| formula | space group | case | theory | remark | computed Eg [eV] | lab value |
|---|---|---|---|---|---|---|
| Mn2CsFrBr6 | No. 187 | - | LDA+U+SOC | not the ground state | 2.58 | - |
| AuSn | - | (110)-cut slab, around 15 angstroms thick, outermost tin swapped out for bismuth | sX-LDA | - | 0.00 | - |
| ZrTiSi2 | Pmn21 | (100) surface, 7.4 Å film | DFT-LDA | - | 0.00 | - |
| Sn2Ga3PtCa3 | No. 189 | (10-10) facet, film 6.2 angstroms in thickness | HSE06 hybrid DFT | - | 0.00 | - |
| CdO | - | (101) film, about 10 Å thick | HISS | - | 2.78 | - |
| MgZn2P2 | P-3m1 | - | r2SCAN meta-GGA | - | 0.93 | - |
| Al2Sr3Ge2 | No. 71 | (010) facet, film 12.0 angstroms in thickness | DFT (PBEsol) | - | 0.00 | - |
| RhYMg | No. 189 | (10-10) facet, film 12.5 angstroms in thickness | DFT (PBEsol) | - | 0.00 | - |
| CuAuF6 | No. 148 | - | r2SCAN meta-GGA | doubtful: the gap is so narrow that the bands may be crossed or inverted | 0.12 | - |
| CuPt2SrSi2 | - | (10-10)-cut slab, ~11 Å thick, indexed on the ordered crystal's axes, outermost Pt replaced by Pd | HSE06 hybrid DFT | - | 0.00 | - |
| VCo2Sn3 | Cmmm | - | DFT (PBEsol) | - | 0.00 | - |
| Au4Mg5Ge | No. 123 | - | HSE06 hybrid DFT | - | 0.00 | - |
| Ag5Ti2 | No. 139 | (110) facet, film 8.2 angstroms in thickness | HSE06 hybrid DFT | - | 0.00 | - |
| ilmenite-type MgGeO3 | R-3 | - | GW (G₀W₀@r2SCAN) | - | 6.91 | MgGeO3 (Pbca): optical gap = 5.68 eV (polycrystal, 295 K, diffuse reflectance) |
| Mg2Si | No. 129 | (100) facet, film 4.1 angstroms in thickness | r2SCAN+rVV10 | - | 0.00 | bulk Mg2Si (cubic): band gap = 0.78 eV (indirect) |
| Sn5Te6 | C2/m | (110) surface, 6.2 Å film | HSEsol | - | 0.00 | - |